DFT results

PbGeCTe (R3m) by DFT-LDA => V/N 21 Å³ per atom
rock-salt TlBr (Fm-3m), +1.2% [001] uniaxial strain by GGA-PBE => V/N 39 Å³ per atom [experiment: unstrained TlBr (Pm-3m): volume = 31.52 Å³/atom (diffraction)]
ordered Ge0.5Si0.5O2 (I41md) by GGA-PBE => computed Eg^dir 2.683 eV
TiW6 (Fmmm) by PET-OMAD-S (machine-learned potential) => ΔHf 0.0 eV per atom
vacancy-ordered double perovskite MoCs2Cl6 by GGA-PBE => elastic stiffness coefficient c44 5.35 GPa, maximum local spin moment 1.606 μB, ν_VRH 0.316, longitudinal sound velocity vl (polycrystalline) 2.120 km s⁻¹, vt (polycrystal) 1.099 km s⁻¹, Debye temperature from elastic constants 114.7 K
Sc2SeTe2 (R-3m) by rev-vdW-DF2 => V/N 27 Å³ per atom
GaTe, sheet by PBE0@PBE => computed Eg^dir 2.749 eV
Fe5MnSe6 (P-3m1), (0001)-plane biaxial strain: +2.4% by r²SCAN => electronic density of states near the Fermi level (within about 0.4 eV) 0.775 states/eV per atom, spin polarization near the Fermi level -29.98 %, maximum local spin moment 3.705 μB
Sn2Si6C7Ge (P3m1), (0001)-plane biaxial strain: +1.6% by r2SCAN+rVV10 => computed energy gap 0.0 eV
In4PAsSb2 (Aem2) by PBE+D3 => computed energy gap 0.0 eV
Sn7Si5 (P3m1) by GFN1-xTB (tight binding) => V/N 28 Å³ per atom
ordered SnSe0.75Te0.25 (Pm) by PET-MAD-S 1.6 (machine-learned potential) (remark: doubtful: it includes the strain energy of another functional's geometry) => ΔHf -0.4 eV per atom
BaPbSn2O6 (Amm2), +2% biaxial strain in the (001) plane by GGA-PBE => V/N 15 Å³ per atom
Al3GaN4 (P3m1), at 1.5 GPa by GGA-PBE => V/N 11 Å³ per atom
PbPd2ZrCa (Cmmm) by PET-OMAD-S (machine-learned potential) (remark: without LO-TO splitting) => highest-frequency Γ mode without LO–TO splitting 218 cm^-1
w-BN (P63mc), +3.38% shear strain between [1-100] and [11-20] by GGA-PBEsol => computed energy gap 4.8 eV [experiment: unstrained BN (hexagonal, P63/mmc): band gap = 6.4 eV (approximate)]
PdCoFe2 (R3m) by EAM (force field) (remark: without LO-TO splitting) => highest-frequency Γ mode without LO–TO splitting 271 cm^-1
ZrMnSn2 (Pmm2), spins alternating (010) planes by GGA-PBEsol => electronic density of states near the Fermi level (within about 0.4 eV) 0.714 states/eV per atom, maximum local spin moment 3.123 μB, energy relative to the FM-initialized state 26.61 meV per Mn atom
In2AlGaO6 (Cm) by GGA-PBEsol => computed energy gap 2.1 eV
MnFeBiSrO6 (R3) by PBE+U => maximum local spin moment 4.274 μB
PtMn3 (P-4m2), (001)-plane biaxial strain: -2.25% by GGA-PBEsol => electronic density of states near the Fermi level (within about 0.4 eV) 1.065 states/eV per atom, maximum local spin moment 2.526 μB, E_strained − E_unstrained 13.01 meV atom⁻¹, half-trace of the in-plane stress tensor (compression negative) -7.628 GPa [experiment: unstrained PtMn3 (Pm-3m): ordered moment = 3 μB (for Mn, 77 K, neutron powder diffraction)]
ordered InSe0.5S0.5, atomically thin sheet, biaxial in-plane strain ε = +0.5% by optB88-vdW => hole effective mass mh* harmonically averaged over directions 3.219 m0
CuCo (Pmmn) by PET-OMat-S (machine-learned potential) => G_Hill 67.75 GPa, Young's modulus (Voigt–Reuss–Hill average) 178.9 GPa, ν_VRH 0.320, longitudinal sound velocity vl (polycrystalline) 5.345 km s⁻¹, vt (polycrystal) 2.748 km s⁻¹, Debye temperature from elastic constants 407.9 K
Sn3SiS8 (R-3m) by PET-OMAD-S (machine-learned potential) => elastic stiffness coefficient c44 30.38 GPa, ν_VRH 0.237, longitudinal sound velocity vl (polycrystalline) 4.532 km s⁻¹, vt (polycrystal) 2.662 km s⁻¹, Debye temperature from elastic constants 315.4 K
InY2N3 (P-3m1) by GGA-PBEsol => ΔHf -1.2 eV per atom
Heusler Ni2MnGe by r²SCAN => V/N 12 Å³ per atom
LuNiBi (F-43m), on the lattice of LuNiSb by PET-OMat-S+D3(BJ) (machine-learned potential) => bulk modulus 122 GPa
PbHgMn4 (P-6m2), (10-10)-plane biaxial strain: -2.4% by WC => magnetic moment 0.1 μB/atom
In2Na2GeS6 (Cc), -0.8% [001] uniaxial strain by PET-MAD-S 1.6 (machine-learned potential) => E_strained − E_unstrained 0.203 meV atom⁻¹, uniaxial stress (+ tensile, − compressive) -0.312 GPa
Mo3RuSi8 (Cmmm), +1% [010] uniaxial strain by PET-OMat-S (machine-learned potential) => V/N 15 Å³ per atom
LiVNbO4 (P4322) by PBE+U => V/N 12 Å³ per atom
In2NAs (R3m) by r²SCAN => D_calc 6.153 g/cm3, ⟨dNN⟩ 2.324 Å, a 3.899 Å, c 39.18 Å, avg. NN distance at the N site (4 neighbors) 2.281 Å